## CsCuCdSe2 in Cmme, S substituting for Se, 1 in 12
PBEsol+D3 results
theoretical largest eigenvalue gap in the neighborhood of the Fermi level: 1.650 eV
theoretical energy gap between occupied and unoccupied states: 1.650 eV

## monoclinic BaO12Sr3Zr4 in #6
r²SCAN results
theoretical largest eigenvalue gap in the neighborhood of the Fermi level: 4.128 eV
theoretical energy gap between occupied and unoccupied states: 4.128 eV

## rhombohedral BaO3Ti, point defect Br(O), 1 in 21
r2SCAN+rVV10 results
remark: doubtful: the cell isn't fully relaxed
theoretical largest eigenvalue gap in the neighborhood of the Fermi level: 2.398 eV
theoretical energy gap between occupied and unoccupied states: 0.000 eV
observed: undoped BaO3Ti (P4mm): band gap = 3.05 eV (approximate value)

## triclinic Hf3O12Sr4Zr in #2, point defect K(Sr) (site 2 of 2), 1 in 8
HSE06 results
theoretical largest eigenvalue gap in the neighborhood of the Fermi level: 5.335 eV
theoretical energy gap between occupied and unoccupied states: 0.000 eV
total spin magnetic moment of the cell: 1 Bohr magnetons
maximum local spin moment: 0.106 Bohr magnetons

## orthorhombic BiInO3 in #62, point defect Tl(In), 12.5% Tl
HISS results
theoretical largest eigenvalue gap in the neighborhood of the Fermi level: 3.889 eV
theoretical energy gap between occupied and unoccupied states: 3.889 eV

## PbHfO3 in P-1
r²SCAN results
theoretical largest eigenvalue gap in the neighborhood of the Fermi level: 2.612 eV
theoretical energy gap between occupied and unoccupied states: 2.612 eV
observed: PbHfO3 (perovskite, Pbam): band gap = 3.4 eV (optical measurement)

## Al6PAs5 in P-4m2
B1WC results
theoretical largest eigenvalue gap in the neighborhood of the Fermi level: 2.063 eV
theoretical energy gap between occupied and unoccupied states: 2.063 eV

## triclinic B5Br2Cu10In5Se18 in #1, middle pair
r2SCAN+rVV10 results
theoretical largest eigenvalue gap in the neighborhood of the Fermi level: 0.872 eV
theoretical energy gap between occupied and unoccupied states: 0.872 eV

## CsCuSe4 in P212121, neutral Cs vacancy, 48-atom cell
r²SCAN results
remark: doubtful
theoretical largest eigenvalue gap in the neighborhood of the Fermi level: 0.694 eV

## cinnabar (HgS), point defect Ga(Hg), 1 in 12
HSE06+D3(BJ) results
theoretical largest eigenvalue gap in the neighborhood of the Fermi level: 0.714 eV
theoretical energy gap between occupied and unoccupied states: 0.000 eV
observed: undoped HgS (red HgS, P3121): band gap = 2.1 eV

## rhombohedral Br3RhTe6 in #167, point defect S(Br), 1 in 12
HSE06+D3(BJ) results
theoretical largest eigenvalue gap in the neighborhood of the Fermi level: 1.342 eV
theoretical energy gap between occupied and unoccupied states: 0.062 eV
total spin magnetic moment of the cell: 1 Bohr magnetons
maximum local spin moment: 0.188 Bohr magnetons

## orthorhombic MnO4W in #63, point defect H(i)⁰, 36-atom cell
HSE06 results
remark: not the ground state
theoretical largest eigenvalue gap in the neighborhood of the Fermi level: 2.286 eV
theoretical energy gap between occupied and unoccupied states: 2.286 eV
total spin magnetic moment of the cell: 29 Bohr magnetons
maximum local spin moment: 4.414 Bohr magnetons

## orthorhombic Al3As6Ga2In in #25, point defect V(As)⁰ (next to 2 Ga and 2 In), 24-atom cell
mBJ results
theoretical largest eigenvalue gap in the neighborhood of the Fermi level: 0.879 eV
theoretical energy gap between occupied and unoccupied states: 0.000 eV

## Sc5InN6 in P2/m
r2SCAN0 results
theoretical largest eigenvalue gap in the neighborhood of the Fermi level: 2.591 eV
theoretical energy gap between occupied and unoccupied states: 2.591 eV

## trigonal Ba2HN in #164, point defect S(N), 1 in 9
HSE06 results
theoretical largest eigenvalue gap in the neighborhood of the Fermi level: 2.355 eV
theoretical energy gap between occupied and unoccupied states: 0.000 eV

## Tl3TeO3F3 in R3
DD-r2SCANH results
theoretical largest eigenvalue gap in the neighborhood of the Fermi level: 4.898 eV
theoretical energy gap between occupied and unoccupied states: 4.898 eV